DFT results

| Crystal | Symmetry | Case | Functional | Remark | Calculated smallest direct gap [eV] | experimental value |
|---|---|---|---|---|---|---|
| Y$_3$InAlN$_5$ | Cm | - | GW (G0W0 from PBEsol) | - | 2.537 | - |
| Bi$_2$Te$_2$S | R3m | - | r²SCAN+rVV10 | - | 0.822 | Bi2Te2S (R-3m): band gap = 0.22 eV (polycrystal, from the Seebeck coefficient against temperature) |
| BiSbTe$_3$ | - | two-dimensional (2D) nanosheet, biaxial in-plane strain ε = -0.75% | HSE06@PBE | - | 1.388 | - |
| TaVNb$_2$O$_{10}$ | Cm | at 5 gigapascals | rSCAN | doubtful: the cells may differ in a second way, such as a distortion that only some of them made, so their differences needn't come from the stated change | 1.564 | - |
| KCaZrTaO$_6$ | F-43m | - | HSE06@PBE | - | 4.611 | - |
| ZrRuN$_2$ | R-3m | - | PBE | - | 0.763 | - |
| Hg$_3$Zn$_3$S$_5$Se | P3m1 | +1% (0001) biaxial strain | HSE06 | - | 0.662 | - |
| cubic perovskite caesium lead triiodide | - | - | GW (G0W0 from PBE) | - | 2.164 | - |
| Ga$_8$PAs$_7$ | Cm | [001], [010] shear strain component = +5.4% | HSE06@PBE | - | 0.714 | - |
| cubic perovskite cesium cadmium tribromide | - | - | PBE | - | 1.007 | CsCdBr3 (P63/mmc): optical gap = 4.1 eV (experimental value quoted from earlier work) |
| GaSc$_5$N$_6$ | P-6m2 | under uniaxial strain of +3% in the [0001] direction | r²SCAN | - | 1.647 | - |
| In$_2$AlGaO$_6$ | R3 | - | HSE06@PBE | - | 3.491 | - |
| polar orthorhombic zirconium(IV) oxide | - | under uniaxial strain of -2.4% in the [100] direction | r²SCAN | - | 4.482 | unstrained ZrO2 (monoclinic, P21/c): smallest direct gap = 5.3 eV (electron energy loss spectroscopy) |
| wurtzite magnesium telluride | - | at 3 gigapascals | r²SCAN0 | - | 4.590 | MgTe (β, wurtzite, P63mc) at ambient pressure: band gap = 3.49 eV (direct) |
| BaK$_2$S$_2$ | P-3m1 | under uniaxial strain of +1% in the [11-20] direction | GW (G0W0 from PBE) | - | 4.303 | - |
| CaMgF$_4$ | P4/mmm | +1% (100) biaxial strain | PBE0@PBE | - | 9.158 | - |
| YSc$_2$InN$_4$ | I-4m2 | -1% (001) biaxial strain | PBE | - | 0.767 | - |
| PtHg$_4$ | Im-3m | - | LDA | doubtful: the gap is so narrow that the bands may be crossed or inverted | 0.095 | - |
| 2H-stannic sulfide | - | under uniaxial strain of -2.4% in the [1-100] direction | HSE06@PBE | - | 2.673 | unstrained SnS2 (CdI2 type, P-3m1): smallest direct gap = 2.88 eV (single crystal, forbidden direct transitions, optical absorption) |
| K4PtNiH4 | #123 | under uniaxial strain of -1% in the [110] direction | B3LYP | - | 1.467 | - |
| barium tungsten oxide | I4$_1$/a | at 6 gigapascals | HSEsol | - | 6.343 | - |
| cubic perovskite potassium cadmium trifluoride | - | - | GW (G0W0 from PBE) | - | 7.582 | - |
| tin(IV) oxide | P6$_2$22 | - | HSE06 | - | 3.534 | SnO2 (P42/mnm): band gap = 3.6 eV (300 K, optical) |
| InGa$_2$AlP$_4$ | Cm | +2% (010) biaxial strain | PBE | - | 1.078 | - |